diamond (C), -2.4% uniaxial strain along [111] / PET-OMat-S (machine-learned potential) / V/N 5.6 A^3/atom [experiment: unstrained C (Fd-3m): volume 5.67 Å³/atom (293 K, diffraction)]
Be2SnGeBi2As2 in C2 / PBEsol / V/N 24.7 A^3/atom
BaCu in Cmcm / r2SCAN+SOC (remark: doubtful: it relaxed to a cell whose proportions differ from the given one's by over 8%) / V/N 34.7 A^3/atom
HfTi2SiO8 in Cmm2 / MACE-MPA-0 (machine-learned potential) / V/N 10.4 A^3/atom